Computed values

Compound; Space group; Case; Method; Remark; Result; experiment
ZrMoS4; P-6m2; neutral Mo-on-Zr antisite, 24-atom cell, from the pure elements; PBE+D3(BJ); -; E_form 1.7 eV; -
WMoSSe3; Pmn21; sheet, 4 layers; PBE+D3(BJ); doubtful; electron affinity (EA) 3.7 eV; -
Ni₅Pt₃Si₈; Pm; -; PET-OMat-S (machine-learned potential); -; ΔEf -0.5 eV/atom; -
NbYO₄(001) surface; P2/c; 7.9 Å thick film; r²SCAN; -; "mean nearest-neighbour distance 1.937 Å; distance between the top and bottom atomic planes of the slab 7.255 Å; shortest interatomic distance 1.832 Å"; -
NaCl-type LiH(001) surface; -; 22.1 Å thick film; r²SCAN; -; ionization potential 4.3 eV; -
Al₂PAs; R3m; neutral Al vacancy defect (next to 1 As and 3 P), -1% biaxial strain in the (0001) plane (cubic {111}), 28-atom supercell, referenced to the pure elements; GGA-PBE; doubtful: it includes the strain energy of another functional's geometry; E_form 4.7 eV; -
Sn₃SiO₈; Cmmm; neutral O vacancy defect (next to 3 Sn), 24-atom supercell, elemental reference states; SevenNet-0 (machine-learned potential); -; E_form 4.4 eV; -
ScSbSe₂Te; R3m; -; PET-OMat-S+D3(BJ) (machine-learned potential); -; bulk modulus B0 45 GPa; -
Al₂GaLi₃O₆; C2/m; -; MACE-MPA-0 (machine-learned potential); -; ΔEf -2.6 eV/atom; -
HfSr₂SiO₆(110) surface; Fm3̄m; 8.2 Å thick film; r²SCAN; -; surface formation energy 2.6 J m-2; -
proustite Ag₃AsS₃; -; Si at the As position, 1 out of 4; GGA-PBE; -; "total magnetization of the cell 0.925 Bohr magnetons; largest atomic spin magnetic moment 0.218 Bohr magnetons"; -
In3GaScAlN6; Cm; -; LDA; -; calculated band gap Eg 1.0 eV; -
Ni2P; P31m; neutral Ni vacancy (4-fold site), 27-atom cell, P-rich; GGA-PBE; -; E_form 0.1 eV; -
Li4AgCl5; I4/mmm; -; GGA-PBEsol; without LO-TO splitting; maximum zone-center phonon frequency (no LO-TO splitting) 365 1/cm; -
AlGaInAs₃; P3m1; Si at the Al position, 25% Si doping; HSE06; doubtful; "total magnetization of the cell 0.000 Bohr magnetons; largest atomic spin magnetic moment 0.000 Bohr magnetons"; -
stishovite (SiO₂); -; neutral O vacancy defect, 24-atom supercell; r²SCAN; -; "calculated max. energy gap near EF 4.266 eV; calculated gap between the highest occupied and lowest unoccupied levels 4.266 eV"; undoped SiO2 (P42/mnm): optical gap 8.75 eV (single crystal, 290 K, optical absorption threshold)